{"compound": "beta-ZnP2", "space_group": "P2_1/c", "method": "r²SCAN", "electronic permittivity by r2SCAN": 9.08}
{"compound": "CsRb2BP2", "space_group": "C2/c", "method": "r²SCAN", "electronic permittivity by r2SCAN": 4.14}
{"compound": "Ba2Ag2HfSe5", "space_group": "C2/m", "method": "r²SCAN", "electronic permittivity by r2SCAN": 8.14}
{"compound": "MgSn2O5", "space_group": "Cmcm", "method": "r²SCAN", "electronic permittivity by r2SCAN": 3.52}
{"compound": "LaBiO2I2", "space_group": "P4mm", "method": "r²SCAN", "electronic permittivity by r2SCAN": 5.50}
{"compound": "BiCu3S3", "space_group": "P212121", "method": "r²SCAN", "electronic permittivity by r2SCAN": 10.31}
{"compound": "cubic PbHfO3", "method": "r²SCAN", "electronic permittivity by r2SCAN": 6.01}
{"compound": "YAlO3", "space_group": "Pnma", "method": "r²SCAN", "electronic permittivity by r2SCAN": 3.84, "measured": "electronic permittivity 3.677 (orthorhombic distorted perovskite (Pbnm), single crystal, along a, 300 K, spectroscopic ellipsometry)"}
{"compound": "Zr3SiO8", "space_group": "I-42m", "method": "r²SCAN", "electronic permittivity by r2SCAN": 4.62}
{"compound": "ZnBeGe2N4", "space_group": "Pc", "method": "r²SCAN", "electronic permittivity by r2SCAN": 5.21}
{"compound": "wurtzite CdS", "space_group": "P6_3mc", "method": "r²SCAN", "electronic permittivity by r2SCAN": 5.40, "measured": "electronic permittivity 5.4 (wurtzite)"}
{"compound": "y-Y2Si2O7", "method": "r²SCAN", "electronic permittivity by r2SCAN": 3.10}